First-principles data

Task: estimate the DFT-r2SCAN result for Ca₂Hf₃O₈ (100) (C2/m) (15.7 Å film) (remark: doubtful: two programs disagree under PBEsol).
Answer: calculated minimum direct band gap 4.177 eV

Task: estimate the DFT-HSE06 result for Ba₅P₄ (Cmce).
Answer: calculated minimum direct band gap 1.804 eV

Q: What does DFT-HSE06 give for yttrium scandate (10-11) (R-3) (13.6 Å film)?
A: The calculated minimum direct band gap is 4.458 eV.

Q: What does SCAN give for calcium peroxide (100) (Pna2₁) (14.0 Å film)?
A: The calculated minimum direct band gap is 3.145 eV.

Q: What does sX-LDA give for Ga₂AlBAs₄ (11-20) (R3m) (7.7 Å film)?
A: The calculated minimum direct band gap is 1.595 eV.

Q: What does vdW-DF give for the (110) surface of HgF2 (Fm-3m) (3.9 Å film)?
A: The calculated minimum direct band gap is 2.011 eV.

Task: estimate the HSE06+D3(BJ) result for Mo2S2SeTe (Pm).
Answer: calculated minimum direct band gap 1.708 eV and hole effective mass m_h* harmonically averaged over directions 0.990 m_0

Task: estimate the r2SCAN+D3(BJ) result for ZrPtSSe3 (Pm).
Answer: calculated minimum direct band gap 0.711 eV

Task: estimate the TASK result for YCuO3 (Pnma).
Answer: calculated minimum direct band gap 0.610 eV

Q: What does HSE06+D3 give for CdSn2I6 (C2/m)?
A: The calculated minimum direct band gap is 2.743 eV.

Task: estimate the HISS result for the (010) surface of Li2CaBr4 (C2/m) (8.5 Å film).
Answer: calculated minimum direct band gap 5.877 eV

Q: What does HSE12 give for a 2D form of ZrSe₂Cl₂ (C2/m) (1 layer)?
A: The calculated minimum direct band gap is 2.740 eV.

Task: estimate the DFT-PBEsol result for SrAuBi (110) (F-43m) (12.5 Å film) (remark: doubtful: the gap is so narrow that the bands may be crossed or inverted).
Answer: calculated minimum direct band gap 0.184 eV

Task: estimate the DFT-HSE06 result for Pb₄SnS₅ (010) (C2/m) (8.3 Å film).
Answer: calculated minimum direct band gap 1.853 eV

Task: estimate the DFT-HSE06 result for a 2D form of SnPtSe₄ (C2/m) (3 layers).
Answer: calculated minimum direct band gap 1.509 eV

Task: estimate the HSE12s result for the (100) surface of K2NaTiOF5 (I4mm) (11.7 Å film).
Answer: calculated minimum direct band gap 6.363 eV

Task: estimate the SCAN+rVV10 result for Ga₅PAs₃Sb (010) (Imm2) (6.1 Å film) (remark: doubtful: the gap is so narrow that the bands may be crossed or inverted).
Answer: calculated minimum direct band gap 0.515 eV

Task: estimate the DFT-r2SCAN result for AuBiAs (001) (P2₁3) (6.6 Å film).
Answer: calculated minimum direct band gap 0.269 eV

Task: estimate the DFT-HSE06 result for MgCdSSe (010) (Cm) (6.3 Å film).
Answer: calculated minimum direct band gap 3.273 eV

Q: What does DFT-HSE06 give for Pb₂SnSe₃ (100) (Cmmm) (9.1 Å film)?
A: The calculated minimum direct band gap is 0.816 eV.
When Pb2SnSe3 (alloy, Fm-3m) is measured, the band gap is 0.1 eV (film, doped, 2 K, infrared Landau-level magneto-spectroscopy).

Q: What does r2SCAN+rVV10 give for Ti₃Pt₂NiSi₃ (Imm2)?
A: The calculated minimum direct band gap is 1.023 eV.

Q: What does DFT-HSE06 give for the (010) surface of In3AlN2As2 (Cm) (9.1 Å film)?
A: The calculated minimum direct band gap is 0.471 eV.

Task: estimate the r2SCAN+D3(BJ) result for a 2D form of germanium phosphide (R-3m) (1 layer).
Answer: calculated minimum direct band gap 2.427 eV
In experiments on bulk GeP (C2/m), the band gap is 0.9 eV.

Q: What does DFT-HSE06 give for Nb₃AsP₂ (010) (Fdd2) (7.1 Å film) (remark: doubtful: the gap is so narrow that the bands may be crossed or inverted)?
A: The calculated minimum direct band gap is 0.036 eV.